Q: What does SevenNet-0 (machine-learned potential) give for monoclinic ordered Mg0.5Zn0.5O in Cm, #8 (-0.5% (010) biaxial strain)?
A: The cell volume per atom is 12.3 Å^3/atom.

Task: estimate the DFT-PBE result for hexagonal BaVSe3 in P63/mmc (-1.5% biaxial strain in the (0001) plane).
Answer: net magnetization 0.20 μB/atom

Task: estimate the PBE+U result for cubic intermetallic Gd4CoGa12 in Im-3m, #229.
Answer: heat of formation -0.53 eV atom⁻¹

Q: What does PBE+D3(BJ) give for tetragonal lithium hydroxide (LiOH) in P4/nmm, #129 (-2.4% [110] uniaxial strain, lateral dimensions fixed)?
A: The average distance from each atom to its closest neighbor is 1.290 Å, the shortest center-to-vertex distance in the O coordination polyhedron is 0.969 Å and the distance from oxygen to the furthest atom in its first coordination sphere is 0.969 Å.

Q: What does DFT-PBE give for orthorhombic CoNi3Si8 (cobalt nickel silicide) in Pmmm, #47 (+1% (001) biaxial strain)?
A: The near-Fermi-level density of states (DOS, window half-width ≈ 0.4 eV) is 0.224 states/eV per atom, the strain energy E_s is 2.125 meV/atom and the mean in-plane normal stress in the tension-positive convention is 2.672 GPa.

Task: estimate the DFT-PBEsol result for orthorhombic Ge3HfO8 in Immm, #71 (uniaxial strain ε = -0.75% along [010]).
Answer: hole conductivity effective mass (directional harmonic mean) 1.511 mₑ, strain energy E_s 0.712 meV/atom and σ (uniaxial, tension positive) -2.571 GPa

Task: estimate the PW91 result for TaInSe2 in P-6m2.
Answer: cell volume per atom 25.0 Å^3/atom

Q: What does DFT (LDA) give for ScVZn2 in P4/mmm (+2.4% shear strain between [100] and [001])?
A: The net magnetization is 0.30 μB/atom.

Q: What does DFT (LDA) give for BiAlO3 in R3m (+1.5% biaxial strain in the (0001) plane)?
A: The electron effective mass is 0.26 mₑ.

In experiments on HfO2 (P21/c), the volume is 11.53 Å³/atom (diffraction).
Task: estimate the PET-MAD-S 1.6 (machine-learned potential) result for orthorhombic-II hafnium oxide.
Answer: cell volume per atom 9.9 Å^3/atom

Q: What does DFT-PBE give for tetragonal LuNiCuAs (lutetium nickel copper arsenide) in I41/amd, #141?
A: The length of lattice vector a is 3.898 Å and the c lattice constant is 33.67 Å.

Q: What does DFT-PBE give for InGaZnO4 in R3m (+1.5% uniaxial strain along [1-100], other dimensions held)?
A: The average distance from each atom to its closest neighbor is 2.020 Å, the shortest center-to-vertex distance in the Zn coordination polyhedron is 2.011 Å and the distance from zinc to the furthest atom in its first coordination sphere is 2.037 Å.

In the lab, MoSe2 (phase not stated) shows a hole mass of 0.75 m_e (monolayer, spin-resolved, heavier of two spin-split valence bands).
Q: What does PBE+D3(BJ) give for 3R-molybdenum diselenide?
A: The hole conductivity effective mass (directional harmonic mean) is 0.885 mₑ.

Task: estimate the RPBE result for orthorhombic intermetallic TaCo2Ni in Pmm2, #25.
Answer: net magnetization 0.57 μB/atom

Q: What does LDA (VWN)+SOC give for cubic intermetallic V2MoRu in Fm-3m, #225 (pressure: 6 GPa) (remark: doubtful)?
A: The ⟨v_F⟩ is 2.972 10⁵ m/s.

Task: estimate the DFT (LDA) result for trigonal GeSi5 in P3m1, #156 (+2.25% (0001) biaxial strain).
Answer: lowest zone-center optical phonon frequency (negative if imaginary) 82.87 1/cm